{"formula": "CaPdBN", "sg": "P4/nmm, No. 129", "case": "(100) slab, 9.3 Å thin film", "xc": "DFT (LDA)", "electron affinity [eV]": 3.43}
{"formula": "orthorhombic tin(II) selenide", "sg": "Pnma, No. 62", "case": "sheet, N = 3 layers", "xc": "DFT-HSE06", "electron affinity [eV]": 3.45, "lab value": "SnSe (orthorhombic (GeS-type, Pnma)): electron affinity = 4.03 eV ((100) face, photoemission plus optical absorption)"}
{"formula": "AgZnInSe3", "sg": "Cm", "case": "(010) surface, 8.3 Å film", "xc": "optB88-vdW", "electron affinity [eV]": 4.57}
{"formula": "CaMgF4", "case": "(001) film, about 8 Å thick, orientation given in the ordered crystal's axes, with chlorine in place of the outermost fluorine", "xc": "HSEsol", "electron affinity [eV]": 1.85}
{"formula": "MgCdSSe", "sg": "Pmn21, No. 31", "case": "(100) slab, 8.3 Å thin film", "xc": "MGGAC", "electron affinity [eV]": 3.38}
{"formula": "Tl2ZrBr6", "sg": "R-3, No. 148", "case": "sheet, 1-layer slab", "xc": "rVV10", "electron affinity [eV]": 4.19}
{"formula": "Mg2CdZn2S5", "sg": "I-4m2, No. 119", "case": "(100) slab, 5.9 Å thin film", "xc": "DFT-r2SCAN", "electron affinity [eV]": 3.39}
{"formula": "La2SnO5", "sg": "Pbam, No. 55", "case": "(010) slab, 9.7 Å thin film", "xc": "optB86b-vdW", "electron affinity [eV]": 2.34}
{"formula": "InSb2Se", "sg": "P-1, No. 2", "case": "(010) slab, 13.9 Å thin film", "xc": "sX-LDA", "electron affinity [eV]": 4.17}
{"formula": "BaCuSF", "sg": "P4/nmm", "case": "(100) surface, 4.0 Å film", "xc": "DFT-HSE06", "electron affinity [eV]": 2.28}
{"formula": "Ba2Cu2O3", "case": "(100) film, about 13 Å thick, orientation given in the ordered crystal's axes, with calcium in place of the outermost barium", "xc": "DFT-PBEsol", "electron affinity [eV]": 2.53}
{"formula": "Ag3Cd2BiO6", "sg": "C2/m, No. 12", "case": "(010) slab, 15.2 Å thin film", "xc": "DFT-r2SCAN", "electron affinity [eV]": 5.03}
{"formula": "BeZn2STe2", "sg": "P63mc, No. 186", "case": "(10-10) slab, 10.4 Å thin film", "xc": "PBEsol+D3", "electron affinity [eV]": 3.81}
{"formula": "YCuP", "sg": "I41md, No. 109", "case": "(110) slab, 5.5 Å thin film", "xc": "mTASK", "electron affinity [eV]": 2.40}
{"formula": "CrAsTe", "sg": "Pca21", "case": "(100) surface, 6.3 Å film", "xc": "DFT (LDA)", "electron affinity [eV]": 4.78}
{"formula": "K2HSBr", "sg": "P21/m", "case": "(010) surface, 14.4 Å film", "xc": "DFT-PBEsol", "electron affinity [eV]": 1.77}